## ordered Hf$_{0.75}$Ti$_{0.25}$N [P2$_1$/m, #11], -2.4% biaxial strain in the (100) plane
DFT-PBEsol results
V/N: 10.6 Å³ per atom

## V$_4$C$_3$N [Pm$\bar{3}$m, #221]
DFT-PBEsol results
V/N: 8.7 Å³ per atom

## V2Al5 [P4/mbm], -0.5% biaxial strain in the (001) plane
PET-MAD-S 1.6 (machine-learned potential) results
V/N: 15.2 Å³ per atom

## Na$_2$H$_8$AsPO$_{10}$ [Pm, #6], at 9 GPa
LAK results
remark: doubtful: the cell isn't fully relaxed
V/N: 8.4 Å³ per atom

## zincblende GaSb
DFT-PBEsol results
V/N: 28.6 Å³ per atom

## B$_2$NAs [P$\bar{4}$m2, #115]
MACE-MPA-0+D3(BJ) (machine-learned potential) results
remark: doubtful: it relaxed to a cell whose proportions differ from the given one's by over 8%
V/N: 9.5 Å³ per atom

## AgInSi [I4mm, #107]
PW91 results
V/N: 20.0 Å³ per atom

## NiAgCu$_2$ [I$\bar{4}$m2, #119], -1.2% uniaxial strain along [110]
DFT-r2SCAN results
V/N: 12.6 Å³ per atom

## Si$_6$GeSn$_5$ [Cm, #8]
DFT-PBEsol results
V/N: 27.6 Å³ per atom

## CdZnSeTe [P3m1, #156], +1.6% uniaxial strain along [11-20]
PBE+D3 results
V/N: 28.9 Å³ per atom

## Ti$_5$Nb [Pmm2, #25], -2% biaxial strain in the (001) plane
PET-OMAD-S (machine-learned potential) results
V/N: 16.3 Å³ per atom

## M'-LuTaO4 [P2/c], at 5 GPa
DFT-r2SCAN results
V/N: 11.6 Å³ per atom
measured: LuTaO4 (P2/c) at ambient pressure: volume 11.92 Å³/atom (diffraction)